When hexagonal MoN (P63/mmc) is calculated with LDA (VWN), the calculated electronic band gap is 0.00 eV. Experimentally, MoN (phase not stated) has a band gap of 0 eV (a metal, no gap). We ran HSE06@PBE on monoclinic CsH2PO4 (P21/m) (+1.5% biaxial strain in the (001) plane) and found that its calculated electronic band gap is 6.78 eV. When rutile GeO2 is calculated with HSEsol, the calculated electronic band gap is 3.00 eV. In the lab, GeO2 (P42/mnm) shows a band gap of 4.6 eV (rutile). We ran rSCAN on rhombohedral GeC (R-3m) and found that its calculated electronic band gap is 0.71 eV. We ran r2SCAN+rVV10 on monoclinic ordered Sn0.5Si0.125Ge0.375 (Pm) and found that its calculated electronic band gap is 0.00 eV. We ran WC on hexagonal Ni4InBi (P-6m2) (at 8 GPa) and found that its calculated electronic band gap is 0.00 eV. We ran HSE06 on AgBi2S3Br (P21/m) and found that its calculated electronic band gap is 1.32 eV. When hexagonal Ta2Sn (P63/mmc) (on the lattice of Ta2Ga) is calculated with PBE, the calculated electronic band gap is 0.00 eV. We ran GFN1-xTB (tight binding) on ZrTi3O8 (C222) (-1.5% uniaxial strain along [001]) and found that its calculated electronic band gap is 1.74 eV. We ran SCAN on trigonal ordered Cd0.5Zn0.5S (P3m1) and found that its calculated electronic band gap is 1.75 eV. When Sn4S5Se3 (P3m1) (+2% biaxial strain in the (0001) plane) is calculated with HSE03, the calculated electronic band gap is 0.91 eV. Measurements on unstrained SnS1.25Se0.75 (alloy, P-3m1) find an optical gap of 1.71 eV (300 K, piezoreflectance). We ran PBEsol on NaKHgTe2 (P-4m2) and found that its calculated electronic band gap is 0.00 eV.